Computed values

When BN in Fmm2 (+1% biaxial strain in the (010) plane, other dimensions held) is calculated with GFN1-xTB (tight binding), the calculated smallest direct gap is 3.779 eV. As measured, BN (hexagonal (layered), P63/mmc) has a smallest direct gap of 6.42 eV (film, 300 K, photocurrent excitation spectroscopy).